Calculated properties

Compound; Space group; System; experimental value; Functional; Remark; Result
ScAlBi2O6; Cm, No. 8; -; -; r2SCAN+D3(BJ); -; "mean clamped-ion dielectric constant 5.182; directionally averaged long-wavelength refractive index 2.276"
Zn5SeTe4; I-4, No. 82; -; -; GGA-PBEsol; doubtful; "mean clamped-ion dielectric constant 8.814; isotropic average of the lattice thermal conductivity tensor at 300 K 11.71 W/(m·K); phonon thermal conductivity κph in the plane normal to c at 300 K 11.57 W/(m·K); κL,c(300 K) 12.01 W/(m·K); average lattice thermal conductivity of the isotopically pure crystal at 300 K 12.01 W/(m·K); directionally averaged long-wavelength refractive index 2.969"
Sr3Y2O6; I4/mmm, No. 139; with the lattice vectors of Sr3Sc2O6; -; r2SCAN+D3(BJ)-ATM; -; "mean clamped-ion dielectric constant 3.743; directionally averaged long-wavelength refractive index 1.935; optical birefringence (extraordinary minus ordinary) 0.019"
ScSF; P4/nmm, No. 129; with the lattice vectors of YSF; -; GGA-PBEsol; doubtful; "mean clamped-ion dielectric constant 8.296; directionally averaged long-wavelength refractive index 2.880"
HgGaAlTeSe3; P1, No. 1; -; -; GGA-PBEsol; doubtful; "mean clamped-ion dielectric constant 8.787; directionally averaged long-wavelength refractive index 2.964"
Na2CdI4; Cmmm, No. 65; -; -; GGA-PBEsol; -; "mean clamped-ion dielectric constant 3.910; directionally averaged long-wavelength refractive index 1.978"
Al4S2Te3Se; P1, No. 1; -; -; r²SCAN; -; "mean clamped-ion dielectric constant 5.684; directionally averaged long-wavelength refractive index 2.384"
cubic BAs; F-43m; at 12 GPa; BAs (F-43m) at ambient pressure: refractive index 3.04 (at 908 nm, Fabry-Perot interference); r2SCAN+D4; -; "mean clamped-ion dielectric constant 9.064; directionally averaged long-wavelength refractive index 3.011; optical birefringence (extraordinary minus ordinary) 0.000"
CdGa2S4; P-42m, No. 111; -; "CdGa2S4 (I-4): refractive index 2.3 (in the basal plane); CdGa2S4 (I-4): electronic permittivity 6.2 (along c, 300 K)"; HLE16; -; "mean clamped-ion dielectric constant 4.492; directionally averaged long-wavelength refractive index 2.119; optical birefringence (extraordinary minus ordinary) -0.058"
Al5C3N; P63mc; +1% uniaxial strain along [11-20], other dimensions held; -; r2SCAN+D3(BJ)-ATM; -; "mean clamped-ion dielectric constant 6.511; directionally averaged long-wavelength refractive index 2.552"
Ga5N3O3; Pmm2, No. 25; -; -; r2SCAN+D3(BJ); -; "mean clamped-ion dielectric constant 4.272; directionally averaged long-wavelength refractive index 2.067"
Na2HgBr2Cl2; Cmmm, No. 65; -; -; r²SCAN; -; "mean clamped-ion dielectric constant 3.222; directionally averaged long-wavelength refractive index 1.795"
Ca2SnSe3; Immm, No. 71; -; -; GGA-PBEsol; doubtful; "mean clamped-ion dielectric constant 10.44; directionally averaged long-wavelength refractive index 3.230"
YTeF; Pnma, No. 62; with the lattice vectors of YSeF; -; r²SCAN; -; "mean clamped-ion dielectric constant 6.326; directionally averaged long-wavelength refractive index 2.515"
InGa2AlAs4; R3m, No. 160; -; -; r²SCAN; doubtful; "mean clamped-ion dielectric constant 10.98; directionally averaged long-wavelength refractive index 3.314"
In2Al2P3As; P3m1, No. 156; -; -; GGA-PBEsol; doubtful; "mean clamped-ion dielectric constant 9.922; directionally averaged long-wavelength refractive index 3.150"